DFT results

palladium diantimonide (PdSb2) (space group Pnnm, orthorhombic), -2.4% uniaxial strain along [010] by DFT-PBEsol -> lowest optical phonon frequency at Γ (imaginary shown as negative) 68.77 cm⁻¹
MgPb3SnTe5 (space group R3m, rhombohedral) by DFT-r2SCAN -> lowest optical phonon frequency at Γ (imaginary shown as negative) 30.64 cm⁻¹
Rb2CdF2Cl2 (space group I4/mmm, tetragonal), at 4.5 GPa by DFT-HSE06 -> lowest optical phonon frequency at Γ (imaginary shown as negative) 57.86 cm⁻¹
Hf2Nb2CN3 (space group P-3m1) by DFT-PBEsol -> lowest optical phonon frequency at Γ (imaginary shown as negative) 98.08 cm⁻¹, phonon-limited basal-plane resistivity at room temperature 61.44 uOhm cm, phonon-limited electrical resistivity ρ_c at room temperature 25.75 uOhm cm, e-ph coupling constant 0.445, electron MFP at room temperature 4.296 nm
Ta2Pb (space group I4/mmm, tetragonal), -2.4% biaxial strain in the (110) plane by MACE-MPA-0 (machine-learned potential) -> lowest optical phonon frequency at Γ (imaginary shown as negative) 107.2 cm⁻¹
Ba3La3AlGa2Si3 (space group C2, monoclinic), on the lattice of Ca3La3AlGa2Si3 by DFT-PBEsol -> lowest optical phonon frequency at Γ (imaginary shown as negative) 51.14 cm⁻¹
MgZn2O3 (space group P-3m1, trigonal) by DFT-PBEsol -> lowest optical phonon frequency at Γ (imaginary shown as negative) 117.9 cm⁻¹, orientation-averaged phonon thermal conductivity at room temperature 7.486 W/m-K, κ_ph(300 K) perpendicular to the c axis 8.067 W/m-K, lattice thermal conductivity κ_L along c at room temperature 6.323 W/m-K, mean κ_lat of the monoisotopic crystal at room temperature 7.604 W/m-K
Ba2SeTe (space group R-3m, rhombohedral) by DFT-PBEsol -> lowest optical phonon frequency at Γ (imaginary shown as negative) 72.01 cm⁻¹, average high-frequency dielectric constant 5.944, orientation-averaged phonon thermal conductivity at room temperature 4.771 W/m-K, κ_ph(300 K) perpendicular to the c axis 4.534 W/m-K, lattice thermal conductivity κ_L along c at room temperature 5.245 W/m-K, mean κ_lat of the monoisotopic crystal at room temperature 4.861 W/m-K
NbAuAl (space group P-6m2, hexagonal), on the lattice of HfAuAl by DFT-r2SCAN -> lowest optical phonon frequency at Γ (imaginary shown as negative) 68.39 cm⁻¹
CaAuZn3 (space group I4mm, tetragonal) by PET-OMat-S (machine-learned potential) -> lowest optical phonon frequency at Γ (imaginary shown as negative) 62.40 cm⁻¹
NaAgHgGeSSe3 (space group P1, triclinic), -1% biaxial strain in the (010) plane by DFT-HSE06 -> lowest optical phonon frequency at Γ (imaginary shown as negative) 27.46 cm⁻¹
GaAl2P3 (space group P31m, trigonal) by DFT-PBEsol -> lowest optical phonon frequency at Γ (imaginary shown as negative) 89.15 cm⁻¹, orientation-averaged phonon thermal conductivity at room temperature 35.82 W/m-K, κ_ph(300 K) perpendicular to the c axis 37.09 W/m-K, lattice thermal conductivity κ_L along c at room temperature 33.27 W/m-K, mean κ_lat of the monoisotopic crystal at room temperature 36.41 W/m-K
Mo6PtCu (space group Pm-3, cubic) by PET-OMAD-S (machine-learned potential) -> lowest optical phonon frequency at Γ (imaginary shown as negative) 103.5 cm⁻¹
LiInSeS (space group I2_12_12_1, orthorhombic) by vdW-DF3-opt2 -> lowest optical phonon frequency at Γ (imaginary shown as negative) 70.26 cm⁻¹
ZrSi3C4 (space group Amm2, orthorhombic) by DFT-r2SCAN -> lowest optical phonon frequency at Γ (imaginary shown as negative) 156.7 cm⁻¹
La2NbAsO8 (space group I-4m2, tetragonal), +2% biaxial strain in the (100) plane by DFT-PBEsol -> lowest optical phonon frequency at Γ (imaginary shown as negative) 94.83 cm⁻¹, average high-frequency dielectric constant 3.853, long-wavelength index of refraction (isotropic average) 1.963
NbRuPd (space group P6_3/mmc, hexagonal) by DFT-HSE06 -> lowest optical phonon frequency at Γ (imaginary shown as negative) 93.65 cm⁻¹
ScRuGa (space group P-62m, hexagonal) by PET-OMat-S (machine-learned potential) -> lowest optical phonon frequency at Γ (imaginary shown as negative) 90.71 cm⁻¹
Mg2PbSe4 (space group I-42m, tetragonal) by PET-OMat-S (machine-learned potential) -> lowest optical phonon frequency at Γ (imaginary shown as negative) 64.03 cm⁻¹
GaAlN2 (space group P4/mmm, tetragonal), +3% uniaxial strain along [100] by DFT-PBEsol -> lowest optical phonon frequency at Γ (imaginary shown as negative) 201.3 cm⁻¹, average high-frequency dielectric constant 6.663, orientation-averaged phonon thermal conductivity at room temperature 17.18 W/m-K, κ_ph(300 K) perpendicular to the c axis 17.26 W/m-K, lattice thermal conductivity κ_L along c at room temperature 17.02 W/m-K, mean κ_lat of the monoisotopic crystal at room temperature 17.26 W/m-K; vs experiment: Al0.5Ga0.5N (alloy, P63mc): electronic permittivity = 4.4 (film, in the basal plane, infrared ellipsometry)
cubic zinc telluride, -1.6% uniaxial strain along [111] by DFT-r2SCAN -> lowest optical phonon frequency at Γ (imaginary shown as negative) 177.5 cm⁻¹, average high-frequency dielectric constant 7.846, long-wavelength index of refraction (isotropic average) 2.801; vs experiment: unstrained ZnTe (F-43m): electronic permittivity = 7.28, refractive index = 2.79 (at 1064 nm)
AuPdCuSn (space group I-4m2, tetragonal) by DFT-PBEsol -> lowest optical phonon frequency at Γ (imaginary shown as negative) 60.08 cm⁻¹, phonon-limited basal-plane resistivity at room temperature 18.65 uOhm cm, phonon-limited electrical resistivity ρ_c at room temperature 15.27 uOhm cm, e-ph coupling constant 0.685, electron MFP at room temperature 5.575 nm
MgScZr2 (space group Pmm2, orthorhombic) by DFT-PBEsol -> lowest optical phonon frequency at Γ (imaginary shown as negative) 106.1 cm⁻¹, e-ph coupling constant 0.525, electron MFP at room temperature 2.909 nm
Ru2Mo3N5 (space group P-6m2, hexagonal) by DFT-PBEsol -> lowest optical phonon frequency at Γ (imaginary shown as negative) -129.2 cm⁻¹
GaScIn2N4 (space group Cm, monoclinic), +1% biaxial strain in the (100) plane by DFT-HSE06 -> lowest optical phonon frequency at Γ (imaginary shown as negative) 77.42 cm⁻¹
Ir2PdLi3 (space group Cmmm, orthorhombic) by DFT-r2SCAN -> lowest optical phonon frequency at Γ (imaginary shown as negative) 14.15 cm⁻¹
BeZn3Se2Te2 (space group Pmm2, orthorhombic) by DFT-r2SCAN -> lowest optical phonon frequency at Γ (imaginary shown as negative) 51.38 cm⁻¹
YPt3P (space group P4mm, tetragonal) by PET-OMat-S (machine-learned potential) -> lowest optical phonon frequency at Γ (imaginary shown as negative) 72.68 cm⁻¹
LaIrSb (space group P6_3/mmc, hexagonal) by PET-OMat-S (machine-learned potential) -> lowest optical phonon frequency at Γ (imaginary shown as negative) -27.80 cm⁻¹
CsRbSr2P2 (space group P4mm, tetragonal) by DFT-PBEsol -> lowest optical phonon frequency at Γ (imaginary shown as negative) 30.11 cm⁻¹
GaIn3As3Sb (space group P3m1) by DFT-r2SCAN -> lowest optical phonon frequency at Γ (imaginary shown as negative) 30.62 cm⁻¹
Al2CF2 (space group P-3m1) by DFT-PBEsol -> lowest optical phonon frequency at Γ (imaginary shown as negative) 105.0 cm⁻¹